DFT results

GFN1-xTB (tight binding) gives Rh₇Ag [No. 225] (remark: without LO-TO splitting) a highest Γ-point phonon frequency of 220 1/cm.

EAM (force field) predicts that MoCo₅Pt₆ [No. 71] (remark: without LO-TO splitting) has a highest Γ-point phonon frequency of 236 1/cm.

Experiment gives CO2 (alpha-CO2 (cubic), Pa-3) a highest zone-centre phonon of 2344 cm⁻¹ (film, 65 K, infrared transmission spectroscopy). r2SCAN+rVV10 predicts that CO₂ [No. 136] (at a pressure of 2 GPa) (remark: without LO-TO splitting) has a highest Γ-point phonon frequency of 2369 1/cm.

PBEsol gives Ni₅Au₃ [No. 65] (remark: without LO-TO splitting) a highest Γ-point phonon frequency of 249 1/cm.

LDA predicts that MnFeHfGe₂ [No. 119] (remark: without LO-TO splitting) has a highest Γ-point phonon frequency of 324 1/cm.

PBEsol predicts that FePt₅Zn₄ [No. 123] (remark: without LO-TO splitting) has a highest Γ-point phonon frequency of 257 1/cm.

PET-OMat-S (machine-learned potential) predicts that CaMnAsH [No. 129] (remark: without LO-TO splitting) has a highest Γ-point phonon frequency of 990 1/cm.

MACE-MPA-0 (machine-learned potential) gives InGaSe₃ [No. 194] (remark: without LO-TO splitting) a highest Γ-point phonon frequency of 234 1/cm.

PET-OMat-S (machine-learned potential) predicts that ScCoF₆ [No. 148] (remark: without LO-TO splitting) has a highest Γ-point phonon frequency of 575 1/cm.

PBEsol gives PuMn2 [P63/mmc] (remark: doubtful; without LO-TO splitting) a highest Γ-point phonon frequency of 313 1/cm.

MACE-MPA-0 (machine-learned potential) gives CdSnZn₂O₄ [No. 10] (remark: without LO-TO splitting) a highest Γ-point phonon frequency of 444 1/cm.

MACE-MPA-0 (machine-learned potential) gives Cd2LuSbO6 [C2/m] (remark: without LO-TO splitting) a highest Γ-point phonon frequency of 693 1/cm.